K2CsP (Fm-3m, cubic); r2SCAN+D3(BJ); effective mass of electrons 0.39 m_e
TaAlC2 (P4/mmm); HSE06; heat of formation -0.19 eV atom⁻¹
ordered Cd0.5Zn0.5Se (P-4m2, tetragonal), -1% biaxial strain in the (001) plane; PBEsol (remark: doubtful); static dielectric constant κ 11.8
tetragonal PbBaO3 (I4/mcm, tetragonal), +2% biaxial strain in the (100) plane; PBEsol; volume per atom 16.0 Å³ per atom [experimental value: unstrained PbBaO3 (C2/m): volume 15.47 Å³/atom (diffraction)]
AgRh2La2 (P2/m, monoclinic), +2.4% biaxial strain in the (001) plane; r²SCAN; volume per atom 24.3 Å³ per atom
In4Sr3 (Immm, orthorhombic); r2SCAN+SOC; volume per atom 33.6 Å³ per atom
L21 AlCo2Mn, +1.2% biaxial strain in the (111) plane; CHGNet 0.3.0 (machine-learned potential) (remark: without LO-TO splitting); highest-frequency Γ mode without LO–TO splitting 320 cm^-1
ordered Hg0.125Zn0.875S (P3m1, trigonal); TASK; directionally averaged hole effective mass (harmonic mean) 0.713 m_e
LiRhCa2N (P4/mmm, tetragonal); r²SCAN; crystallographic density Dx 3.492 g cm⁻³; average distance from each atom to its closest neighbor 2.406 Å; unit cell dimension a 5.025 Å; c lattice constant 3.842 Å; avg. NN distance at the Li site (22 neighbors) 3.614 Å
In2ZnLaCd (I4mm, tetragonal); r2SCAN+rVV10; heat of formation -0.47 eV atom⁻¹
SnCu4Ag (F-43m, cubic); LDA (remark: without LO-TO splitting); highest-frequency Γ mode without LO–TO splitting 341 cm^-1
YOs2Al2B (P4/mmm); HSE06; elastic tensor component C33 295.4 GPa; elastic tensor component C44 74.84 GPa; ν_VRH 0.237; polycrystalline P-wave velocity 5.868 km s⁻¹; transverse sound velocity vt of the polycrystalline aggregate 3.445 km s⁻¹; Debye temperature from elastic wave velocities 452.8 K